First-principles data

Crystal & Symmetry & Case & Functional & Remark & Result \\
\hline
monoclinic NiMn$_{7}$O$_{16}$ & #10 & - & r2SCAN & - & magnetization M 0.0 Bohr magnetons per atom \\
PaAl3 & Pm-3m & (211) surface & r2SCAN & - & γ$_{surf}$ 1.4 J/m² \\
tetragonal VSiO(PO$_{4}$)$_{2}$ & #130 & - & r²SCAN+U & the magnetic order is undecided & magnetization M 0.0 Bohr magnetons per atom \\
monoclinic CuAl$_{3}$O$_{6}$ & #8 & (20$\bar{1}$) face & r²SCAN+U & - & γ$_{surf}$ 1.2 J/m² \\
orthorhombic TiPt$_{5}$Cu$_{4}$ & #65 & - & r2SCAN & - & volume per atom 14 Å^3/atom \\
hexagonal Pd$_{6}$Ge$_{2}$Te & #189 & - & r²SCAN+rVV10 & - & D$_{calc}$ 10.64 g/cc; E$_{hull}$ (compound itself excluded from the hull) 95 meV/atom; atomisation energy per atom 4.53 eV/atom; density of states at the Fermi energy 0.33 per eV per atom \\
Zn2In2Se5 & P-3m1 & no spin & r²SCAN+rVV10 & - & D$_{calc}$ 5.47 g/cc; atomisation energy per atom 3.11 eV/atom; density of states at the Fermi energy 0.367 per eV per atom \\
monoclinic NbV$_{4}$O$_{4}$ & #12 & - & r2SCAN & - & volume per atom 10 Å^3/atom \\
Y2CoCuGa2 & Pmc21 & (011) surface & RPBE & - & adsorption energy of atomic nitrogen at the GGA-RPBE level -1.32 eV \\
orthorhombic Cs$_{12}$Ag$_{5}$BiCuV$_{5}$Te$_{20}$Se$_{4}$ & #22 & (031) face & r²SCAN+rVV10 & - & γ$_{surf}$ 0.2 J/m² \\
tetragonal CaZnF$_{4}$ & #88 & ion: Mn2+, site: Ca & a hybrid's calculation of manganese's light (HSE06 ΔSCF on r²SCAN+U's structure, scaled to measurement) & - & Mn²⁺ emission energy 2.59 eV \\
Rb5Ca2Y2TaO10 & C2/m & - & r2SCAN & - & magnetization M 0.0 Bohr magnetons per atom \\